Calculated properties

Q: What does the learned potential PET-OMat, at its own relaxed structure and not DFT's give for NdMg₅Ru₄ [P4/m]?
A: The volume, as a learned potential alone relaxes it is 17.52 Å³ per atom, the formation energy, as a learned potential alone relaxes it is 0.105 eV per atom and the energy above rivals, as a learned potential alone relaxes it is 194 meV per atom.

Q: What does the learned potential PET-OMATPES, at its own relaxed structure and not DFT's give for Ca4Mg2Co3Ni9 [P3m1]?
A: The volume in a learned potential, at its own relaxed structure is 14.58 Å³ per atom, the formation energy in a learned potential, at its own relaxed structures is -0.071 eV per atom and the energy above rivals in a learned potential, at its own relaxed structures is 45 meV per atom.

Q: What does DFT-PBE give for TiPdSb [P4/nmm]?
A: The volume is 19 Å³/atom.

Q: What does DFT-r2SCAN give for ThPdGe [P6₃mc]?
A: The density is 10.47 g/cm³, the cohesive energy is 5.64 eV/atom and the states at Fermi level is 0.144 per eV per atom.

Task: estimate the DFT-r2SCAN result for Ca₃Pt₄Ge₄ [I4̄3m] (without spin polarization).
Answer: theoretical band gap 0.0 eV

Q: What does DFT-r2SCAN give for Nd₂SnO₂ [I4/mmm]?
A: The volume is 23 Å³/atom.

Q: What does PET-MAD corrected by r²SCAN, by heating in classical dynamics give for LiAlSi₂O₆ [P2₁2₁2] (temperature: 1200)?
A: The temperature of its mean structure's first change of symmetry in dynamics under a potential corrected by DFT is 188 K.

Task: estimate the DFT-r2SCAN result for KMn₄AsS₃ [P4/mmm].
Answer: formation energy -1.0 eV/atom

Q: What does r²SCAN+U give for trirutile-type lithium hexafluoromolybdate(IV) [P4₂/mnm]?
A: The density is 3.73 g/cm³ and the energy above competing phases is -41 meV/atom.

Task: estimate the DFT-PBE result for Pb2(SO4)F2 [C2/c].
Answer: magnetic moment 0.0 μB/atom

Experimentally, YCo3 (R-3m) has an ordered moment of 0.4 μB (single crystal, for Co, polarised neutron diffraction) and a saturation moment per atom of 0.3125 μB (polycrystal, 4.2 K, magnetisation isotherms to 10 T).
Q: What does DFT-r2SCAN give for YCo₃ [Cmcm]?
A: The largest atomic moment is 1.92 μB, the magnetisation is 0.80 T, the size of the spin polarisation at Fermi level is 49 % and the lead of parallel spins over the best other order is 50.6 meV per magnetic atom.

Task: estimate the DFT-r2SCAN result for ScIr₃B₄ [P6₃/m].
Answer: density 12.84 g/cm³, energy above competing phases -62 meV/atom, cohesive energy 6.90 eV/atom and states at Fermi level 0.11 per eV per atom

Q: What does DFT (r²SCAN) give for ZnMn(CO₃)₂ [R3̄] (start: r²SCAN)?
A: The band gap of the r2SCAN run from which G0W0 starts is 3.44 eV.

Q: What does r²SCAN+U give for AcBi3Fe4O12 [Pm]?
A: The theoretical band gap is 2.4 eV.

Q: What does DD-r²SCANH with spin-orbit coupling give for barium fluoride chloride (BaClF) [Pnma]?
A: The theoretical band gap is 9.0 eV.

Q: What does r²SCAN+U give for Li₂CrCl₂F₂ [Fdd2]?
A: The volume is 16 Å³/atom.

Task: estimate the r²SCAN+rVV10 result for ZrTe₂Cl₅ [P1̄].
Answer: formation energy -1.5 eV/atom

Q: What does r²SCAN+U give for CaPbMn₂O₆ [Pmn2₁]?
A: The magnetic moment is 0.6 μB/atom.

Q: What does DFT-r2SCAN give for SrEuSi₄ [I4̄m2]?
A: The theoretical band gap is 0.0 eV.

Q: What does r²SCAN+rVV10 give for zinc tetrafluoroberyllate (ZnBeF₄) [I4₁/a]?
A: The density is 4.51 g/cm³, the energy above competing phases is 58 meV/atom and the cohesive energy is 4.53 eV/atom.

Task: estimate the DFT-r2SCAN result for SrReOF4 [C2/c].
Answer: formation energy -2.9 eV/atom

Task: estimate the DFT-r2SCAN result for NaCrOS [I4₁md].
Answer: density 3.76 g/cm³, energy above competing phases 196 meV/atom and cohesive energy 4.17 eV/atom

Q: What does DFT-r2SCAN give for NiTcO₃ [R3̄]?
A: The formation energy is -1.5 eV/atom.

Q: What does r²SCANh give for YBi₂O₄Cl [P4/mmm]?
A: The theoretical least direct gap is 2.84 eV, the density is 7.58 g/cm³ and the energy above competing phases is -82 meV/atom.

Task: estimate the r²SCAN+U result for MgCoO2 [C2/c].
Answer: theoretical least direct gap 3.02 eV

Q: What does DFT-r2SCAN give for Zr₂TcAl₃ [P6₃/mmc]?
A: The magnetic moment is 0.0 μB/atom.

Task: estimate the DFT-PBE result for CaPt₂B [P6₂22].
Answer: magnetic moment 0.0 μB/atom

Task: estimate the r²SCAN+U result for MnB2O4 [Pbcn].
Answer: largest atomic moment 4.19 μB, magnetisation 0.00 T and lead of parallel spins over the best other order -1 meV per magnetic atom

Task: estimate the DFT-PBEsol result for CeAsS [P4/nmm] (remark: the magnetic order is undecided).
Answer: largest atomic moment 0.37 μB, magnetisation 0.00 T, size of the spin polarisation at Fermi level 0.0 % and lead of parallel spins over the best other order -2 meV per magnetic atom

Task: estimate the DD-r²SCANH with spin-orbit coupling result for LiCd2Te2F13 [P1].
Answer: theoretical band gap 8.5 eV

Task: estimate the DFT-PBE result for CeRuSi [P4/nmm].
Answer: formation energy -0.7 eV/atom

Task: estimate the DFT-r2SCAN result for potassium osmate (K₂OsO₄) [P6̄2m].
Answer: volume 16 Å³/atom